[HSE06] K3NaNb4O12 (Im-3m): energy of formation = -2.63 eV per atom
[HSE06] Ba2Y2Te3SeH2 (Fmmm): energy of formation = -1.53 eV per atom
[PBEsol] RuCo2Ni3Al6 (Pmm2): energy of formation = -0.65 eV per atom
[PET-MAD-S 1.6 (machine-learned potential)] monoclinic Sn7SiC4Ge4 (Cm, #8): energy of formation = 0.50 eV per atom
[SevenNet-l3i5 (machine-learned potential)] NiZr (I4/mmm): energy of formation = -0.37 eV per atom [expt.: NiZr (Cmcm): formation enthalpy = -101 kJ/mol (give or take 0.016, by direct synthesis calorimetry)]
[PBEsol] orthorhombic Zr2Cu3AgSi4 (C222, #21) (remark: doubtful: it relaxed to a cell whose proportions differ from the given one's by over 8%): energy of formation = -0.45 eV per atom
[r2SCAN] orthorhombic Al4TiGeO10 (Amm2, #38): energy of formation = -3.00 eV per atom
[PET-OMat-S (machine-learned potential)] MnCr2Co6Ge3 (C2/m): energy of formation = -0.10 eV per atom
[PBEsol] tetragonal Sc4SiGeO10 (I-4m2, #119): energy of formation = -3.11 eV per atom
[MACE-MPA-0 (machine-learned potential)] monoclinic Au3Ag7 (C2/m, #12): energy of formation = -0.05 eV per atom
[r2SCAN] rhombohedral Cd2Zn2S3Te (R3m, #160): energy of formation = -0.74 eV per atom
[SevenNet-l3i5 (machine-learned potential)] trigonal MgCd2ZnSe4 (P3m1, #156): energy of formation = -0.78 eV per atom
[PBEsol] cubic Ti4Ag4Cu4Al3Ga (P-43m, #215): energy of formation = -0.17 eV per atom
[HSE06] monoclinic HfTiN2Se (C2/m, #12) (remark: doubtful: it includes the strain energy of another functional's geometry): energy of formation = -1.58 eV per atom
[MACE-MPA-0+D3(BJ) (machine-learned potential)] Cd3Zn5Se4Te4 (R3m): energy of formation = -0.46 eV per atom
[mBEEF] tetragonal Ir2PdSi2 (P4/mbm, #127) (remark: doubtful: it includes the strain energy of another functional's geometry): energy of formation = -0.54 eV per atom